1. ZrNi3 (space group Fmmm): r2SCAN atomic volume 12.9 Å^3/atom; vs experiment: ZrNi3 (P63/mmc): volume 13.27 Å³/atom (diffraction)
2. LaCoGa5 (space group P4/mmm): HSE03 DOS near EF (about ±0.2 eV) 0.303 states/eV per atom
3. Ag₂ZnPbS₄ (space group I4̄): r2SCAN atomic volume 23.7 Å^3/atom
4. B8 beryllium telluride: HSE06 DOS near EF (about ±0.2 eV) 0.095 states/eV per atom
5. TlCdFCl2 (space group P21/m): HSE06 theoretical lowest direct bandgap 4.773 eV
6. RhAsSe (space group P2₁3), external pressure of 10 GPa: LDA atomic volume 16.1 Å^3/atom
7. CsMg4As3 (space group P4/mmm): r2SCAN enthalpy of formation -0.83 eV/atom
8. CaIrCoSi2 (space group I-4m2): LDA atomic volume 15.3 Å^3/atom